Measurements on NaSbS2 (C2/c) find an optical gap of 1.73 eV (at room temperature, by diffuse reflectance, on a powder). HSE06@PBE gives alpha-sodium antimony disulfide (started as C2/c) a theoretical bandgap energy of 1.42 eV.